DFT results

Within r2SCAN+rVV10, the point defect Cu_Ge in β-germanium nitride (on 1 of 18 sublattice sites) is found to have a net spin moment of the cell of 3 μB and a largest spin moment on one atom of 0.861 μB. Mn5Co (space group Cmmm) was studied in SOGGA (remark: doubtful: the run may have ended in a false, metastable or unconverged electronic or spin state), where its net moment equals 0.00 μB/atom. Within MACE-MPA-0 (machine-learned potential), the point defect Sc_Ca (18-fold site) in Ca3Au9Sn2 (space group C2/m) (on 1 of 6 sublattice sites) is found to have a substitution energy of -0.09 eV. Within HSE06, Ba3NiN2O (space group P4/mmm) is found to have a computed widest gap near the Fermi level of 1.465 eV, a computed gap between filled and empty levels of 1.465 eV and a largest spin moment on one atom of 1.182 μB. Y substituting for Zr (site 2 of 3) in Zr3TiSb2As2 (space group P3m1) (1 in 12) was studied in r2SCAN, where its substitution energy equals -0.51 eV. Within r2SCAN+D3(BJ)-ATM, CuCdAlTe3 (010) (space group Cm) (8.7 Å slab) is found to have an electron affinity of 3.58 eV. Ti4SnPN2 (11-20) (space group P-6m2) (7.8 Å slab) was studied in r2SCAN, where its work function equals 3.66 eV. TiAl5 (100) (space group Cmmm) (7.9 Å slab) was studied in PBEsol, where its density of states within about 0.2 eV of the Fermi level equals 0.684 states/eV per atom. A sheet of Zr3S2Se3Te (space group Cm) (2 layers) was studied in rVV10, where its cleavage energy equals 0.39 J/m2. Sc4HfAl2 (0001) (space group R-3m) (7.3 Å slab) was studied in HSE06, where its density of states within about 0.2 eV of the Fermi level equals 1.063 states/eV per atom. Ta3Nb4Mo (space group Im-3m) was studied in HSE06, where its computed band gap equals 0.00 eV. ordered W0.75Mo0.25C (space group Imm2) was studied in r2SCAN, where its energy of formation equals -0.23 eV/atom. Within HSE06, Ru4Co5Ir3 (space group C2) (remark: doubtful: it includes the strain energy of another functional's geometry) is found to have an energy of mixing from RuCo2 and RuIr2 in the Immm structure of -20.32 meV/atom. Within r2SCAN, orthorhombic lanthanum indate is found to have a volume of 14.1 Å³/atom. As measured, it has a volume of 13.97 Å³/atom (295 K, diffraction). Within rVV10, the point defect Sb_Nb in 2H-niobium diselenide (on 1 of 8 sublattice sites) is found to have a density of states within about 0.4 eV of the Fermi level of 0.679 states/eV per atom. PdNiCu2 (11-20) (space group R-3m) (5.2 Å slab) was studied in PBEsol, where its computed band gap equals 0.00 eV. Within TM, BaGaP2O8 (space group P-3) is found to have a density of states within about 0.4 eV of the Fermi level of 0.661 states/eV per atom. A neutral H interstitial in RuCuAl3 (space group I4mm) (25-atom cell, from the pure elements) was studied in MACE-MPA-0 (machine-learned potential), where its defect formation energy equals 0.62 eV. The neutral point defect Va_B in Zr4BN3 (space group Pm-3m) (supercell size: 32 atoms, reference: pure elements) was studied in r2SCAN+SOC, where its defect formation energy equals 0.82 eV. Within r2SCAN, Cr3N2 (0001) (space group R-3c) (7.1 Å slab) is found to have a mean distance to the nearest neighbour of 1.853 Å, a distance between the film's outermost nuclei of 6.560 Å and a shortest distance between two atoms of 1.799 Å. Within r2SCAN, K substituting for Ba (14-fold site) in Ba3Ga2Al3 (space group P63/mmc) (1 in 12) is found to have a substitution energy of 1.22 eV. Within N12, a vanadium atom occupying a zinc lattice site in cubic spinel zinc gallate (on 1 of 4 sublattice sites) (remark: doubtful: the moment doesn't fit the electron count, so bands are partly filled on this k-mesh) is found to have a net spin moment of the cell of 2.706 μB and a largest spin moment on one atom of 2.265 μB. Mn3Pt (111) (space group Pm-3m) (8.3 Å slab) was studied in PBEsol (remark: doubtful), where its mean distance to the nearest neighbour equals 2.417 Å, its distance between the film's outermost nuclei equals 6.383 Å and its shortest distance between two atoms equals 2.377 Å. The neutral point defect Va_Ga in CaGaI3 (space group C2/m) (30-atom supercell) was studied in HSE06, where its computed widest gap near the Fermi level equals 3.620 eV and its computed gap between filled and empty levels equals 0.000 eV. The point defect Si_P (next to 4 Al) in In3Al3P2As4 (space group P3m1) (on 1 of 6 sublattice sites) was studied in HSE06 (remark: doubtful: the k-mesh, or the interpolation on it, may be too coarse), where its computed widest gap near the Fermi level equals 1.270 eV. A two-dimensional (2D) nanosheet of PbMn2Br6 was studied in r2SCAN, where its largest spin moment on one atom equals 4.623 μB. Ag4TeO5 (100) (space group I4/m) (12.4 Å slab) was studied in r2SCAN, where its work function equals 6.34 eV. Within LDA, the (110) surface of KBaSb (space group F-43m) (11.5 Å film) is found to have an ionization energy of 3.23 eV. Within SOGGA, the (100) surface of Hg4ZnS5 (space group I-4m2) (6.1 Å film) is found to have an electron affinity of 4.47 eV. Within r2SCAN, TiVAs (space group P4/nmm) is found to have a lattice constant a of 3.583 Å, a lattice constant c of 6.900 Å, a density of 6.515 g/cm³, a mean distance to the nearest neighbour of 2.564 Å and a shortest distance between two atoms of 2.533 Å. Within r2SCAN, MgPb2SnSe4 (space group C2/m) is found to have a mean electron mass of 0.23 m_e. Ru4NiAl4Ge (space group Cm) was studied in r2SCAN, where its volume equals 13.0 Å³/atom.